Calculated properties

iron antimonide (FeSb) [P6₃/mmc], (112̄0) slab, 6.0 Å thick; GGA-PBE; WF 4.5 eV
molybdenum rhenium sulfide (MoReS₄) [Pmmn], two-dimensional structure, 2 layers thick; r²SCAN; density of states N(E) averaged over approximately EF ± 0.2 eV 0.431 states/eV per atom
Bi3 S3 Sb1 Te3 [Cm]; PBE+D3(BJ); cell parameter a 19.66 Å; cell parameter along the b axis 4.172 Å; lattice parameter c 7.203 Å; ρ 6.955 g cm⁻³; mean nearest-neighbour distance 2.826 Å; interaxial angle β in the conventional cell 97.22 deg
gallium aluminum arsenide (Ga₄AlAs₅) [Cm]; r²SCAN; cell parameter a 6.945 Å; cell parameter along the b axis 4.011 Å; lattice parameter c 16.51 Å
tungsten molybdenum telluride (WMoTe₄) [P2₁/m], Sb_Te (site 4 of 4), 12.5% Sb doping; SCAN; density of states N(E) averaged over approximately EF ± 0.4 eV 0.296 states/eV per atom
indium antimonide (InSb) [I4̄m2]; GGA-PBE; cell parameter a 4.741 Å; lattice parameter c 6.521 Å; ρ 5.361 g cm⁻³; mean nearest-neighbour distance 2.877 Å; average distance between Sb and its 4 nearest neighbours 2.877 Å; vs measured: InSb (zincblende, F-43m): density 5780 kg/m³ (298 K)
Cs1 H4 Li1 O5 S1 [Cm], v_H⁰ (site 2 of 3), 24-atom host supercell; r²SCAN; total magnetic moment per cell 1 Bohr magnetons; largest atomic spin magnetic moment 0.234 Bohr magnetons
In2 N3 P3 Sc3 Y1 [C2/m]; GGA-PBEsol; average distance between N and its 6 nearest neighbours 2.555 Å; average distance between P and its 6 nearest neighbours 2.642 Å
C1 O4 Si1 [C222₁], Ge_Si, 1 out of 4; GGA-PBEsol (remark: doubtful); mean dopant-site bond length (CN = 4) 1.759 Å
In5PAs4 [R3m], (11-20) surface, 8.6 Å film; GGA-PBEsol; electron affinity χ 4.1 eV
MnAlGe, (100) film, about 10 Å thick, with Fe for the outermost Mn; PBE+rVV10L; WF 4.6 eV
tantalum vanadium selenide (TaVSe₈) [P422]; PET-OMat-S (machine-learned potential); bulk elastic modulus 48 GPa
Al3BN4, sheet; GGA-PBEsol; E_f -0.8 eV/atom
NiAs-type AlAs [P6₃/mmc], Alᵢ⁰, As-rich limit, 72-atom supercell; SevenNet-l3i5 (machine-learned potential); ΔEf 1.9 eV
KSnAs, (10-10) film, about 7 Å thick, with Sb for the outermost As; PBE0@PBE; calculated band-gap energy 1.4 eV
As1 Li2 P1 Zn2 [P4̄m2]; PET-OMAD-S (machine-learned potential); volume per atom 16 Å³ per atom
LiMg₂Pt intermetallic [Fm3̄m], v_Mg⁰, 32-atom host supercell, chemical potentials taken from the elemental phases; optB88-vdW (remark: doubtful: it includes the strain energy of another functional's geometry); ΔEf 0.9 eV
antifluorite Li2Se [Fm-3m]; MACE-MPA-0 (machine-learned potential); volume per atom 18 Å³ per atom; vs measured: volume 18.05 Å³/atom (diffraction)
niobium arsenide (NbAs) [I4₁md], W_Nb, 1 out of 18; MACE-MPA-0 (machine-learned potential); ΔE_sub 1.5 eV
FeSe [P4/nmm], sheet, 4 layers; rev-vdW-DF2 (remark: doubtful); mean nearest-neighbour distance 2.300 Å; z_max − z_min of the atomic positions 19.29 Å; mean interlayer spacing ⟨d⟩ 5.494 Å
Li₆CdTl₅ intermetallic [P3m1], Zn_Tl (site 5 of 5), 1 out of 15; PET-OMAD-S (machine-learned potential); ΔE_sub 0.3 eV
Ga2 S1 Se1 [P6₃mc], two-dimensional structure, 1 layer thick; r2SCAN+D3(BJ); cleavage energy Ecl 0.3 J/m²
As1 Bi1 S6 Sb2 [Cm]; GW (G₀W₀@PBEsol); calculated band-gap energy 1.3 eV
Ge1 Li1 Na1 O6 Te1 [R3]; MACE-MPA-0 (machine-learned potential); bulk elastic modulus 51 GPa